Benchmark for L12 YIn3

Resistivity at 300 K. In the lab it is 8 μΩ cm (single crystal, 295 K, four-wire resistance). Calculations give 13.45 μΩ cm with phonons alone in r2SCAN, at 300 K, 12.67 μΩ cm with PBEsol and 13.2 μΩ cm with r2SCAN.

Thermal expansion at 300 K. In the lab it is 18.2 10⁻⁶/K (293 K, X-ray diffraction). Calculations give 17.7 10⁻⁶/K with PBEsol, quasi-harmonic to first order, 17.36 10⁻⁶/K with PBEsol, 18.8 10⁻⁶/K with r2SCAN+rVV10, 17 10⁻⁶/K with r2SCAN+rVV10, quasi-harmonic to first order and 20.47 10⁻⁶/K with PET-OMAD-S (machine-learned potential).

Lattice constant a. In the lab it is 4.593 Å. Calculations give 4.618 Å with r2SCAN, 4.517 Å with LDA, 4.566 Å with PBEsol and 4.653 Å with PBE.

Volume. Measurements give 24.33 Å³/atom (diffraction). Calculations give 24.17 Å³/atom with SCAN, 24.04 Å³/atom with vdW-DF-C09, 24.58 Å³/atom with r2SCAN, 25.19 Å³/atom with PW91, 24.15 Å³/atom with vdW-DF-cx, 25.13 Å³/atom with MACE-MPA-0 (machine-learned potential), 23.93 Å³/atom with WC, 22.99 Å³/atom with LDA, 25.22 Å³/atom with SevenNet-0 (machine-learned potential), 23.75 Å³/atom with PET-OMAD-S (machine-learned potential), 23.8 Å³/atom with PBEsol, 25.32 Å³/atom with PET-OMat-S (machine-learned potential), 25.2 Å³/atom with SevenNet-l3i5 (machine-learned potential) and 25.18 Å³/atom with PBE.

Superconducting temperature. In the lab it is 0.78 K (L1_2). Calculations give 1 K with anisotropic Eliashberg theory in r2SCAN, 1 K with isotropic Eliashberg theory in r2SCAN, 0.97 K with r2SCAN, 1.1 K with r2SCAN, by Allen and Dynes formula and 1.1 K with r2SCAN, by McMillan's formula.

Band gap. Measurements give 0 eV (L1_2, a metal, no gap). Calculations give 0.00 eV with r2SCAN, 0.00 eV with r2SCAN+rVV10, 0.00 eV with vdW-DF-C09, 0.00 eV with LDA, 0.00 eV with PW91, 0.00 eV with rSCAN, 0.00 eV with PBE+SOC, 0.00 eV with rVV10, 0.00 eV with AM05, 0.00 eV with vdW-DF-cx, 0.00 eV with PBEsol, 0.00 eV with rev-vdW-DF2, 0.00 eV with PBE and 0.00 eV with PBEsol+SOC.